At the PBE+D3(BJ) level, SnSSe (C2/m) shows a volume of 24.1 Å³ per atom.

At the r2SCAN level, GeSiSO3 (P1) shows a volume of 17.2 Å³ per atom.

When RuP4 (P-1) is measured, the volume is 15.44 Å³/atom (diffraction). At the PBE level, triclinic RuP4 shows a volume of 15.8 Å³ per atom.

In experiments on CaBr2 (Pnnm), the volume is 32.74 Å³/atom (diffraction). According to PBEsol, CaCl2-type CaBr2 has a volume of 32.0 Å³ per atom.

At the PET-OMAD-S (machine-learned potential) level, Ta3WMo2 (Amm2) shows a volume of 16.5 Å³ per atom.

In experiments on LiGaO2 (Pna21), the volume is 10.75 Å³/atom (diffraction). At the PBEsol level, α-LiGaO2 shows a volume of 8.9 Å³ per atom.

Experimentally, WP2 (Cmc21) has a volume of 14.64 Å³/atom (diffraction). According to PET-OMat-S (machine-learned potential), WP2 (Cmc21) has a volume of 14.9 Å³ per atom.

According to Stillinger-Weber (force field), ordered CdS0.6Se0.4 (R3m) has a volume of 25.9 Å³ per atom.

According to PET-MAD-S 1.6 (machine-learned potential), ordered Zr0.5Ti0.5Si2 (Pmmn) has a volume of 15.4 Å³ per atom.

According to Stillinger-Weber (force field), Zn2CdHg3Te6 (Cm) has a volume of 31.9 Å³ per atom.

According to LDA, MgZnO2 (R-3m) has a volume of 9.2 Å³ per atom.

According to PBEsol, Cd2Mn3Te5 (R3m) (remark: not the ground state) has a volume of 31.9 Å³ per atom.

Experiment gives Pt2Sn3 (P63/mmc) a volume of 21.08 Å³/atom (diffraction). At the PBEsol level, Pt2Sn3 (P63/mmc) shows a volume of 21.4 Å³ per atom.

According to PBE, HfTiN (Pmn21) has a volume of 14.0 Å³ per atom.

At the PET-OMat-S (machine-learned potential) level, BaHfTe3 (Pnma) shows a volume of 34.8 Å³ per atom.

According to LDA, ordered W0.5Mo0.5O2 (Cm) has a volume of 10.8 Å³ per atom.

According to PET-MAD-S 1.6 (machine-learned potential), ordered Al0.5Ga0.5As (Cm) has a volume of 22.9 Å³ per atom.

At the LDA level, CaBGeP (P4/nmm) shows a volume of 17.3 Å³ per atom.

According to PBEsol, TiGeCSi (P3m1) has a volume of 15.7 Å³ per atom.

Experimentally, ZrGeO4 (I41/a) has a volume of 10.41 Å³/atom (diffraction). According to PBEsol, ZrGeO4 (I41/a) has a volume of 10.4 Å³ per atom.

According to PBEsol, AuCuSn2 (P-3m1) has a volume of 20.3 Å³ per atom.

According to r2SCAN, SnCSi4 (Cm) has a volume of 19.6 Å³ per atom.

According to PET-OMat-S+D3(BJ) (machine-learned potential), BaPbTi2O6 (R3m) has a volume of 12.8 Å³ per atom.

According to EAM (force field), NiCu2 (Fm-3m) has a volume of 14.1 Å³ per atom.

According to PBE, Ge3SnSi2N8 (Pm) has a volume of 12.6 Å³ per atom.

According to PBE+D3(BJ), CdSnS3 (R3m) has a volume of 21.7 Å³ per atom.

According to PBE, ordered Ge0.2Si0.8 (C2/m) has a volume of 21.1 Å³ per atom.

According to PBEsol, Sr2PdPt3 (R-3m) has a volume of 19.5 Å³ per atom.

In experiments on BaZrO3 (Pm-3m), the volume is 14.73 Å³/atom (diffraction). According to PBEsol, BaZrO3 (Imma) has a volume of 14.7 Å³ per atom.

When Zn (P63/mmc) is measured, the volume is 15.21 Å³/atom (diffraction). At the vdW-DF-C09 level, hcp Zn (P63/mmc) shows a volume of 13.3 Å³ per atom.

At the PBEsol level, ordered Ta0.5Nb0.5C (R-3m) shows a volume of 11.0 Å³ per atom.

According to GFN1-xTB (tight binding), ScInGa2N4 (P1) has a volume of 11.8 Å³ per atom.